First-principles data

| formula | symmetry | case | functional | net spin moment [Bohr magnetons per atom] | observed |
|---|---|---|---|---|---|
| Ca2NiWO6 | Fm-3m | on the lattice of Sr2NiWO6 | LDA+U | 0.20 | - |
| Co3Fe3Si2 | No. 160 | +0.5% isotropic strain within the (0001) plane | BLYP | 1.30 | unstrained Fe1.5Co1.5Si (alloy, Fm-3m): saturation moment per atom 1.405 μB (1.8 K, SQUID magnetometry) |